Q: What does optB86b-vdW give for WN (space group P63mc) (on the lattice of NbN)?
A: The density of states N(E) averaged over approximately E_F ± 0.2 eV is 0.833 states/eV per atom and the average v_F is 2.972 10⁵ m/s.

In the lab, MnRuAs (P-62m) at ambient pressure shows a = 6.518, c = 3.619 Å.
Task: estimate the GGA-PBEsol result for MnRuAs (space group P-62m) (at 6 GPa).
Answer: lattice parameter a 6.385 Å, lattice parameter c 3.525 Å, crystallographic density D_x 9.244 g/cm3 and mean NN distance 2.467 Å

Q: What does PBE+D3(BJ) give for rhombohedral ordered AlP₀.₅As₀.₅ (space group R3m, no. 160) ((11-20) in-plane biaxial strain of -2.4%)?
A: The energy relative to the unstrained structure is 12.89 meV per atom and the mean in-plane normal stress in the tension-positive convention is -4.009 GPa.

Task: estimate the SevenNet-l3i5+D3(BJ) (machine-learned potential) result for NaBiTi2O6 (space group P4mm) (+1.5% biaxial strain in the (001) plane, other dimensions held).
Answer: energy relative to the unstrained structure 4.805 meV per atom and mean in-plane normal stress in the tension-positive convention 3.998 GPa

Task: estimate the r2SCAN meta-GGA result for orthorhombic In₂NAs (space group Pmn2₁, no. 31).
Answer: enthalpy of formation -0.07 eV/atom

Task: estimate the HSE06@PBE result for hexagonal ordered AlSe₀.₅S₀.₅ (space group P-6m2, no. 187) (constrained to the Ga₂SeS lattice).
Answer: computed E_g^dir 2.876 eV

Q: What does GGA-PBEsol give for Zn2SeTe (space group R3m) (remark: without LO-TO splitting)?
A: The maximum zone-center phonon frequency (no LO-TO splitting) is 212 cm⁻¹.

Q: What does PBEsol+D3 give for InGaSe2 (space group R3m) (+2% biaxial strain in the (0001) plane)?
A: The energy relative to the unstrained structure is 5.382 meV per atom and the mean in-plane normal stress in the tension-positive convention is 1.737 GPa.

Task: estimate the RPBE result for rhombohedral HgB₂TiO₆ (space group R-3, no. 148).
Answer: computed E_g^dir 2.522 eV

Task: estimate the GGA-PBE result for orthorhombic Au₄PbSiP₄ (space group Amm2, no. 38).
Answer: density of states N(E) averaged over approximately E_F ± 0.2 eV 0.313 states/eV per atom

Task: estimate the PBE+D3(BJ) result for hexagonal BiVTe₄ (space group P-6m2, no. 187).
Answer: average volume per atom 26.8 Å³ per atom

Task: estimate the PBE0 result for cubic PbTiO₃ (space group Pm-3m, no. 221) (relaxed from Pm-3m) (remark: doubtful: it includes the strain energy of another functional's geometry).
Answer: relative energy E_rel (reference: P4mm structure) 31.96 meV per atom

Task: estimate the r²SCAN+rVV10 result for EuAl4 (space group I4/mmm) (remark: doubtful).
Answer: density of states N(E) averaged over approximately E_F ± 0.2 eV 0.330 states/eV per atom and spin polarisation near the Fermi level 31.24 %

Task: estimate the r2SCAN meta-GGA result for SnSi5 (space group P3m1) (-1.2% biaxial strain in the (0001) plane).
Answer: strain perpendicular to the (0001) plane 0.499 %

Q: What does GGA-PBEsol give for Si2N2O (space group Cmc21) (-2.4% biaxial strain in the (010) plane)?
A: The energy relative to the unstrained structure is 14.11 meV per atom and the mean in-plane normal stress in the tension-positive convention is -7.591 GPa.

Q: What does r²SCAN+rVV10 give for trigonal TiCl₂ (space group P-3m1, no. 164)?
A: The density of states N(E) averaged over approximately E_F ± 0.2 eV is 0.440 states/eV per atom, the average v_F is 3.437 10⁵ m/s, the spin polarisation near the Fermi level is 69.21 % and the maximum local spin moment is 1.413 Bohr magnetons.